SnPtSSe$_3$, 2D sheet | GLLB-SC | hole conductivity effective mass (directional harmonic mean) 0.470 m0
Sc2LuAlO6 (P-6m2) | r2SCAN meta-GGA | electron band mass 0.60 m0
Ga5P2As2Sb (R3m), -0.8% biaxial strain in the (10-10) plane | GFN1-xTB (tight binding) | strain energy 1.016 meV atom⁻¹ | avg. in-plane stress (+ = tension) -0.887 GPa
SnSi$_2$O$_6$ (C222), constrained to the GeSi$_2$O$_6$ lattice | HSEsol | theoretical lowest direct band-gap energy E$_{dir}$ 5.045 eV
Ba$_2$SrTi$_3$O$_9$ (Cmmm), (001) biaxial strain, ε = +2% | GGA-PBEsol | lattice constant a 5.697 Å | lattice parameter b 17.07 Å | length of lattice vector c 3.897 Å | mass density 5.694 g/cm3 | mean distance to the closest neighbouring atom 2.142 Å | minimum distance from Ba to its nearest neighbors 2.799 Å
HgBa2FeO4 (P4/mmm) | GGA-PBEsol | near-Fermi-level density of states (DOS, window half-width ≈ 0.2 eV) 0.212 states/eV per atom | DOS spin polarization near E$_F$ -22.98 % | maximum local spin moment 2.705 μB
TaNbCo4 (F-43m) | PET-OMat-S (machine-learned potential) | lowest optical-branch frequency at the BZ center (negative for an imaginary mode) 26.65 cm⁻¹
GaAl$_2$N$_3$ (Immm) | GW (G0W0@PBE) | theoretical lowest direct band-gap energy E$_{dir}$ 4.245 eV; vs expt.: GaAl2N3 (alloy, P63mc): band gap 4.87 eV (film, optical transmittance and reflectance)
GeTiO$_4$ (P312) | AM05 (remark: doubtful) | hole conductivity effective mass (directional harmonic mean) 2.422 m0
Ga4N3Sb (P3m1) | PBEsol+SOC | near-Fermi-level density of states (DOS, window half-width ≈ 0.2 eV) 0.136 states/eV per atom
ordered Ga$_{0.875}$Al$_{0.125}$P (P3m1), (0001) biaxial strain, ε = -2% | HSE06@PBE | theoretical lowest direct band-gap energy E$_{dir}$ 2.615 eV
NaCr$_2$S$_4$ (P2/m) | GGA-PBEsol | net magnetic moment μ 0.72 μB per atom
SnPbSi$_2$O$_8$ (Pmmm) | GGA-PBEsol | formation energy per atom -1.89 eV/atom
ordered W$_{0.5}$Mo$_{0.5}$N (P6$_3$/mmc), (0001) biaxial strain, ε = -1.5% | GGA-PBE | lowest optical-branch frequency at the BZ center (negative for an imaginary mode) 78.18 cm⁻¹
Sr$_2$ZrTiO$_6$ (Fm$\bar{3}$m) | DFT-LDA | lowest optical-branch frequency at the BZ center (negative for an imaginary mode) -156.1 cm⁻¹ | mean electronic dielectric constant ε$_∞$ 5.338 | orientationally averaged refractive index in the long-wavelength limit 2.311 | refractive index difference n$_e$ − n$_o$ 0.000
ordered Sn$_{0.5}$Si$_{0.5}$O$_2$ (P2) | PBE0 | theoretical lowest direct band-gap energy E$_{dir}$ 5.278 eV